{"formula": "ScLi3P2", "sg": "Ia-3", "case": "nonmagnetic calculation", "xc": "r2SCAN", "mean atomic volume [A^3/atom]": 18.2}
{"formula": "Ga2SrBaSe5", "sg": "C2/c", "xc": "r2SCAN", "mean atomic volume [A^3/atom]": 32.0}
{"formula": "YHf3N3", "sg": "P6/mmm", "xc": "r2SCAN", "mean atomic volume [A^3/atom]": 16.6}
{"formula": "Bi3Co", "sg": "P-3m1", "xc": "r2SCAN+rVV10", "mean atomic volume [A^3/atom]": 29.1}
{"formula": "V2Ta4Sr6BaO21", "sg": "C2", "xc": "r2SCAN", "mean atomic volume [A^3/atom]": 13.0}
{"formula": "Ti2GaSiN5", "sg": "C2/c", "xc": "r2SCAN", "mean atomic volume [A^3/atom]": 10.6}
{"formula": "Ti2WMo2Mn6In", "sg": "Immm", "xc": "r2SCAN", "mean atomic volume [A^3/atom]": 15.1}
{"formula": "Al2O3", "sg": "Amm2", "xc": "r2SCAN", "mean atomic volume [A^3/atom]": 12.4, "measured": "Al2O3 (R-3c): volume = 8.47 Å³/atom (diffraction)"}